[r²SCAN+rVV10] aluminum antimonide (AlSb) [Pa3̄, no. 205]: shear modulus = 37 GPa, Young's modulus = 91 GPa [measured: AlSb (F-43m): shear modulus 31.9 GPa, Young's modulus 83 GPa (polycrystal, 298 K)]
[r²SCAN+D4] Sb₄O₅F₂ [P2₁/c, no. 14]: shear modulus = 13 GPa, Young's modulus = 33 GPa
[DFT-r2SCAN] Ca₂LuS₃ [P3̄m1, no. 164]: shear modulus = 52 GPa, Young's modulus = 127 GPa
[DFT-r2SCAN] BeSiO₃ [R3̄c, no. 167]: shear modulus = 206 GPa, Young's modulus = 502 GPa
[DFT-r2SCAN] Ti₆O₉(BO₃)N [P6̄, no. 174]: shear modulus = 52 GPa, Young's modulus = 137 GPa
[r²SCAN+rVV10] Y₃Au₃BiSb₃ [R3c, no. 161]: shear modulus = 44 GPa, Young's modulus = 112 GPa
[DFT-PBEsol] Sc₂TiNbCN₃ [P6₃mc, no. 186]: shear modulus = 192 GPa, Young's modulus = 462 GPa
[DFT-PBEsol] Y2InZrN2 [P63/mmc]: shear modulus = 79 GPa, Young's modulus = 195 GPa